According to HSE, Pb3SnSe4 in C2/m, no. 12 has a calculated smallest direct gap of 0.462 eV.

At the DFT-LDA level, Rb2LiIrI6 in P-3m1, no. 164 (remark: without LO-TO splitting) shows a highest zone-center phonon of 257 cm⁻¹.

According to HISS, LaCuSb in I4_1md, no. 109 (in the LaPtSb lattice) has a calculated band gap of 0.00 eV.

According to PET-MAD-S 1.6 (machine-learned potential), cubic Na3Sb in Fm-3m has a volume of 25.7 Å³ per atom. Measurements on Na3Sb (P63/mmc) find a volume of 29.48 Å³/atom (diffraction).

At the BEEF-vdW level, Zr2MgIn in I4/mmm shows a volume of 22.1 Å³ per atom.

At the sX-LDA level, InAl5As3Sb3 in P3m1, no. 156 (-0.5% equibiaxial strain in (11-20)) shows a calculated smallest direct gap of 0.655 eV.

At the mBJ level, Ga2AlBN4 in P-42m (+2.25% shear strain between [100] and [001]) shows a calculated band gap of 3.89 eV.

At the GGA-PBEsol level, Ta5W4 in P-3m1, no. 164 shows a lowest optical phonon at the zone centre (negative if imaginary) of 99.44 cm⁻¹, a resistivity from phonons at 300 K (in the basal plane) of 8.085 μΩ cm, a resistivity from phonons at 300 K (along c) of 9.909 μΩ cm, an electron-phonon coupling constant λ of 0.415 and an electrons' mean free path at 300 K of 9.480 nm.